Calculated properties

At the DFT (PBE) level, HfNbO4 (space group Pc) shows a density of states within about 0.4 eV of the Fermi energy of 0.405 states/eV per atom. According to DFT-LDA, AlC2Ta3 MAX phase has a density of states within about 0.4 eV of the Fermi energy of 0.201 states/eV per atom. At the DFT (PBEsol) level, Ti8Si5Ge3 (space group Pm) shows a density of states within about 0.4 eV of the Fermi energy of 0.581 states/eV per atom. According to DFT (PBEsol), fct CoPt (remark: not the ground state) has a density of states within about 0.4 eV of the Fermi energy of 1.561 states/eV per atom and a maximum site-projected spin moment of 1.506 Bohr magnetons. Experiment gives it an ordered moment of 1.7 μB (for Co, on a powder). According to r2SCAN meta-GGA, HfTaNb4N6 (space group Pm) (-3.6% uniaxial strain along [010], other dimensions held) has a density of states within about 0.4 eV of the Fermi energy of 0.266 states/eV per atom, an elastic strain energy of 28.85 meV/atom and a uniaxial stress (tension positive) of -24.36 GPa. At the TPSS level, O6RuSnSr2 (space group P4/mbm) shows a density of states within about 0.4 eV of the Fermi energy of 0.218 states/eV per atom, a spin polarization near the Fermi level of -52.62 % and a maximum site-projected spin moment of 1.399 Bohr magnetons. At the DFT-LDA level, MoN6Ti3V2 (space group Pmm2) (on the lattice of ZrTi3V2N6) shows a density of states within about 0.4 eV of the Fermi energy of 0.621 states/eV per atom. According to DFT (PBE), Bi5P3Zr4 (space group Pm) has a density of states within about 0.4 eV of the Fermi energy of 0.471 states/eV per atom. According to DFT (PBEsol), Ag2Au7Sn3 (space group P3m1) has a density of states within about 0.4 eV of the Fermi energy of 0.246 states/eV per atom. According to PBE+D3(BJ), Pt3SSe7Ti (space group P3m1) (-2.4% biaxial strain in the (11-20) plane) has a density of states within about 0.4 eV of the Fermi energy of 0.301 states/eV per atom, a spin polarization near the Fermi level of 11.58 %, a maximum site-projected spin moment of 0.145 Bohr magnetons, an elastic strain energy of 9.176 meV/atom and a mean in-plane normal stress in the tension-positive convention of -3.195 GPa. According to r2SCAN meta-GGA, C5Pb6Si (space group Cm) has a density of states within about 0.4 eV of the Fermi energy of 0.305 states/eV per atom. At the DFT (PBE) level, MoSi4Ti (space group P2/c) shows a density of states within about 0.4 eV of the Fermi energy of 0.393 states/eV per atom. According to DFT (PBE), Au2Ge2Te5 (space group P-3m1) (P-3m1 order with 0% unlike pairs) has a density of states within about 0.4 eV of the Fermi energy of 0.462 states/eV per atom. At the DFT-LDA level, Co2In9K (space group P6/mmm) shows a density of states within about 0.4 eV of the Fermi energy of 0.326 states/eV per atom. According to RPBE, Ga3Ge2InS8 (space group C222) (on the lattice of Ge2BiGa3S8) has a density of states within about 0.4 eV of the Fermi energy of 0.231 states/eV per atom. At the DFT (PBEsol) level, MoNbS8Ti2 (space group C2/m) shows a density of states within about 0.4 eV of the Fermi energy of 0.478 states/eV per atom. According to r2SCAN meta-GGA, HfN2Ti (space group C2) (-2.4% biaxial strain in the (001) plane) has a density of states within about 0.4 eV of the Fermi energy of 0.365 states/eV per atom. According to PBE+D3(BJ), WMoTe4 (space group P21/m) has a density of states within about 0.4 eV of the Fermi energy of 0.334 states/eV per atom. At the DFT-LDA level, C3Ge4Si4Sn3 (space group R3m) shows a density of states within about 0.4 eV of the Fermi energy of 0.274 states/eV per atom. At the DFT (PBE) level, NbSi8TaTi2 (space group Amm2) shows a density of states within about 0.4 eV of the Fermi energy of 0.418 states/eV per atom. According to LAK, IrNi6PtSi8 (space group Pm) has a density of states within about 0.4 eV of the Fermi energy of 0.259 states/eV per atom. According to revTPSS, Mo3Si8W (space group Immm) has a density of states within about 0.4 eV of the Fermi energy of 0.110 states/eV per atom. According to DFT (PBEsol), HfZrTi2Si8 (space group Amm2) (+1% biaxial strain in the (001) plane) has a density of states within about 0.4 eV of the Fermi energy of 0.281 states/eV per atom, an elastic strain energy of 3.041 meV/atom and a mean in-plane normal stress in the tension-positive convention of 3.190 GPa. At the PW91 level, tungsten disulphide (WS2) (space group P21/c) (-3% uniaxial strain along [001]) shows a density of states within about 0.4 eV of the Fermi energy of 0.241 states/eV per atom. According to rSCAN, MoS2Se6Sn3 (space group P3m1) has a density of states within about 0.4 eV of the Fermi energy of 0.330 states/eV per atom. According to TPSS, HfN3Zr2 (space group C2/m) (-2% uniaxial strain along [001]) has a density of states within about 0.4 eV of the Fermi energy of 0.316 states/eV per atom. According to DFT (PBEsol), Cu2Ni3O8Sb (space group R-3m) has a density of states within about 0.4 eV of the Fermi energy of 0.488 states/eV per atom, a spin polarization near the Fermi level of 71.63 % and a maximum site-projected spin moment of 0.869 Bohr magnetons. According to DFT (PBE), Co3NiSi8 (space group R-3m) has a density of states within about 0.4 eV of the Fermi energy of 0.285 states/eV per atom. At the DFT (PBE) level, manganese gallium nitride (Mn3GaN) (space group P4/mmm) (+3% biaxial strain in the (001) plane) (remark: not the ground state; doubtful: the cells may be in different spin or electronic states, so their differences needn't come from the stated change) shows a density of states within about 0.4 eV of the Fermi energy of 0.901 states/eV per atom and a maximum site-projected spin moment of 2.154 Bohr magnetons. Measurements on unstrained Mn3GaN (cubic, Pm-3m) find an ordered moment of 2.34 μB (for Mn, 4.2 K). At the revTPSS level, Co2Ni3Si10 (space group I4/mmm) shows a density of states within about 0.4 eV of the Fermi energy of 0.170 states/eV per atom. According to AM05, spinel Ni2O4Zn (no spin) (remark: doubtful) has a density of states within about 0.4 eV of the Fermi energy of 0.826 states/eV per atom. According to DFT-LDA, Si4Ta5TiZr2 (space group Cmm2) (-3% uniaxial strain along [010], other dimensions held) has a density of states within about 0.4 eV of the Fermi energy of 0.563 states/eV per atom, an elastic strain energy of 17.11 meV/atom and a uniaxial stress (tension positive) of -12.06 GPa.